formula; symmetry; case; functional; result; lab value
S2 Se1 Te1 V2; P3m1; indium dopant on a vanadium site (In_V) (next to 3 Se and 3 Te), x_In = 25%; PBE+D3(BJ); "cell parameter a 3.279 Å; unit-cell edge length c 25.65 Å; avg. dopant–NN distance (6 neighbors) 2.986 Å; change in average atomic volume 5.392 %"; -
BiSb3Se2Te4; -; sheet; GGA-PBEsol; "cell parameter a 4.183 Å; lattice parameter b 7.251 Å; geometric thickness (center to center of the outermost atoms) 7.090 Å"; -
VNbO4; Imm2; N substituting for O (next to 1 Nb and 1 V), 6.25% N; GGA-PBEsol; "cell parameter a 3.919 Å; lattice parameter b 6.106 Å; unit-cell edge length c 8.754 Å; avg. dopant–NN distance (2 neighbors) 1.792 Å; change in average atomic volume -0.433 %"; -
Ga1 Ir1 Li2; F-43m; silicon dopant on a gallium site (Si_Ga), substitution level 1/8; r²SCAN; "cell parameter a 5.922 Å; avg. dopant–NN distance (8 neighbors) 2.501 Å; change in average atomic volume -0.595 %"; -
IrCuAl4; I422; Ga substituting for Ir, 1 in 4; GGA-PBE; "cell parameter a 6.150 Å; unit-cell edge length c 4.960 Å; avg. dopant–NN distance (10 neighbors) 2.661 Å; change in average atomic volume 1.453 %"; -
Al6 Cu1 Ni5; Cmmm; -; GGA-PBEsol; "cell parameter a 4.058 Å; lattice parameter b 12.18 Å; unit-cell edge length c 5.781 Å; mass density 6.033 g/cm3; mean nearest-neighbor separation 2.475 Å; minimum atomic pair distance r_min 2.467 Å"; -
ordered Sn0.5Si0.5O2; Pmn2_1; -; r²SCAN; "cell parameter a 2.958 Å; lattice parameter b 9.071 Å; unit-cell edge length c 4.423 Å; mass density 5.899 g/cm3; mean nearest-neighbor separation 1.856 Å; minimum atomic pair distance r_min 1.761 Å"; -
B2 Ba1 Cu1 O5; C2; -; GGA-PBE; "cell parameter a 6.494 Å; lattice parameter b 9.254 Å; unit-cell edge length c 4.124 Å"; a = 6.485, b = 9.165, c = 3.971 Å (on the paper's own axes)
ordered Ge0.25Si0.75O2; P-4; boron dopant on a silicon site (B_Si) (site 2 of 2), substitution level 1/6; GGA-PBEsol; "cell parameter a 4.854 Å; unit-cell edge length c 7.403 Å; avg. dopant–NN distance (4 neighbors) 1.461 Å; change in average atomic volume -5.019 %"; -
TiSSe; P-3m1; Br substituting for S, 1 in 8; r2SCAN+D3(BJ); "cell parameter a 3.477 Å; unit-cell edge length c 11.89 Å; avg. dopant–NN distance (3 neighbors) 2.662 Å; change in average atomic volume 1.972 %"; -
As2 La1 Ni2; Cmme; zinc dopant on a nickel site (Zn_Ni) (4-fold site), substitution level 1/12; GGA-PBEsol; "cell parameter a 5.970 Å; lattice parameter b 5.978 Å; unit-cell edge length c 9.397 Å; avg. dopant–NN distance (4 neighbors) 2.516 Å; change in average atomic volume 1.092 %"; -
Cd3 Mg3 S1 Se5; P3m1; chlorine dopant on a selenium site (Cl_Se) (site 2 of 5), substitution level 1/20; GGA-PBE; "cell parameter a 4.300 Å; unit-cell edge length c 20.94 Å; avg. dopant–NN distance (4 neighbors) 2.818 Å; change in average atomic volume 0.888 %"; -
Ag1 Cu2 Ni1; P2_1/m; lithium dopant on a copper site (Li_Cu) (next to 9 Cu and 3 Ni), x_Li = 12.5%; GGA-PBEsol; "cell parameter a 4.552 Å; lattice parameter b 2.640 Å; unit-cell edge length c 8.508 Å; avg. dopant–NN distance (12 neighbors) 2.565 Å; change in average atomic volume 0.401 %"; -
Ge1 Sc1; Cmcm; -; GGA-PBEsol; "cell parameter a 3.970 Å; lattice parameter b 10.01 Å; unit-cell edge length c 3.742 Å; mass density 5.253 g/cm3; mean nearest-neighbor separation 2.667 Å; minimum atomic pair distance r_min 2.597 Å"; a = 4.007, b = 10.06, c = 3.762 Å (powder, diffraction, on the paper's own axes)
ordered AlSe0.5S0.5; R3m; -; PBE+D3(BJ); "cell parameter a 3.636 Å; unit-cell edge length c 23.98 Å; mass density 2.994 g/cm3; mean nearest-neighbor separation 2.382 Å; average spacing between neighboring layers 7.992 Å"; -
Pb1 S1; I4/mmm; at a (001) biaxial strain of -0.5%; GGA-PBE; "cell parameter a 4.228 Å; unit-cell edge length c 6.016 Å"; -
Ca1 F2; Fm-3m; selenium dopant on a fluorine site (Se_F), substitution level 1/16; r²SCAN; "cell parameter a 5.614 Å; avg. dopant–NN distance (4 neighbors) 2.638 Å; change in average atomic volume 9.254 %"; -
ordered Al1.5Ga0.5O3; Cm; nitrogen dopant on an oxygen site (N_O) (site 3 of 6), substitution level 1/24; r²SCAN; "cell parameter a 12.01 Å; lattice parameter b 2.948 Å; unit-cell edge length c 5.680 Å; avg. dopant–NN distance (4 neighbors) 2.005 Å; change in average atomic volume 0.705 %"; -
As1 Cd1 Mg2 P1; P3m1; copper dopant on a cadmium site (Cu_Cd), substitution level 1/6; GGA-PBE; "cell parameter a 4.192 Å; unit-cell edge length c 6.848 Å; avg. dopant–NN distance (4 neighbors) 2.473 Å; change in average atomic volume -1.923 %"; -
Ge1 Na2 O4 Zn1; C2/m; -; GGA-PBE; "cell parameter a 10.91 Å; lattice parameter b 3.027 Å; unit-cell edge length c 5.325 Å; mass density 4.763 g/cm3; mean nearest-neighbor separation 2.072 Å; ∠(a, c) of the conventional cell 100.5 deg"; -
Ge1 O8 Si2 Sn1; Immm; gallium dopant on a tin site (Ga_Sn), substitution level 1/4; GGA-PBEsol; "cell parameter a 5.714 Å; lattice parameter b 6.132 Å; unit-cell edge length c 6.295 Å; avg. dopant–NN distance (6 neighbors) 1.945 Å; change in average atomic volume -1.243 %"; -
In3Al3P2Sb4; P3m1; -; GGA-PBE; "cell parameter a 4.381 Å; unit-cell edge length c 21.56 Å"; -
La1 Pt2 Si2; Cmme; -; GGA-PBEsol; "cell parameter a 6.019 Å; lattice parameter b 6.052 Å; unit-cell edge length c 9.825 Å"; -
Ba2YInTe5; P21; Se substituting for Te (next to 2 Y), 1 in 20; r²SCAN; "cell parameter a 4.547 Å; lattice parameter b 14.28 Å; unit-cell edge length c 10.47 Å; avg. dopant–NN distance (2 neighbors) 2.862 Å; change in average atomic volume -0.977 %"; -
Mg4 O8 Sn1 Zr1; P2/m; bismuth dopant on a magnesium site (Bi_Mg) (site 2 of 2), x_Bi = 12.5%; r²SCAN; "cell parameter a 5.277 Å; lattice parameter b 3.165 Å; unit-cell edge length c 10.05 Å; avg. dopant–NN distance (6 neighbors) 2.388 Å; change in average atomic volume 6.602 %"; -
stolzite (PbWO4); -; -; GGA-PBE; "cell parameter a 5.539 Å; unit-cell edge length c 12.27 Å; mass density 8.031 g/cm3; mean nearest-neighbor separation 1.942 Å; minimum atomic pair distance r_min 1.800 Å"; a = 5.44, c = 12.01 Å (tetragonal), density = 8.46 g/cm³ (given as specific gravity)
N3 Sc2 Y1; -; (110)-oriented slab, slab thickness ca. 9 Å, Miller indices {100} referred to the underlying cubic lattice; GGA-PBEsol; "cell parameter a 4.628 Å; lattice parameter b 13.78 Å; mean nearest-neighbor separation 2.205 Å; geometric thickness (center to center of the outermost atoms) 7.130 Å"; -
ordered CdS0.25Se0.75; Pm; -; GGA-PBEsol; "cell parameter a 6.934 Å; lattice parameter b 4.250 Å; unit-cell edge length c 7.362 Å; ∠(a, c) of the conventional cell 90.03 deg"; -
O1 Rb1 S1 Y1; Pmm2; phosphorus dopant on a sulfur site (P_S), substitution level 1/8; GGA-PBEsol; "cell parameter a 3.697 Å; lattice parameter b 4.376 Å; unit-cell edge length c 6.869 Å; avg. dopant–NN distance (2 neighbors) 2.697 Å; change in average atomic volume 0.500 %"; -
Cd5 Hg1 Se2 Te4; P3m1; bismuth dopant on a selenium site (Bi_Se) (site 2 of 2), substitution level 1/6; GGA-PBE; "cell parameter a 4.612 Å; unit-cell edge length c 22.59 Å; avg. dopant–NN distance (4 neighbors) 2.896 Å; change in average atomic volume 1.395 %"; -
Cd2Cl3Br; P3m1; -; PBE+D3(BJ); "cell parameter a 3.892 Å; unit-cell edge length c 11.90 Å; mass density 4.371 g/cm3; mean nearest-neighbor separation 2.680 Å; avg. distance from Cd to its 6 NNs 2.689 Å"; -
Mo1 N3 W2; Amm2; phosphorus dopant on a nitrogen site (P_N) (next to 4 Mo and 2 W), +1% biaxial strain in the (001) plane ({10-10} of the parent hexagonal lattice), 16.7% P doping; GGA-PBEsol; "cell parameter a 2.890 Å; lattice parameter b 2.875 Å; unit-cell edge length c 15.44 Å; avg. dopant–NN distance (6 neighbors) 2.312 Å; change in average atomic volume 5.000 %"; -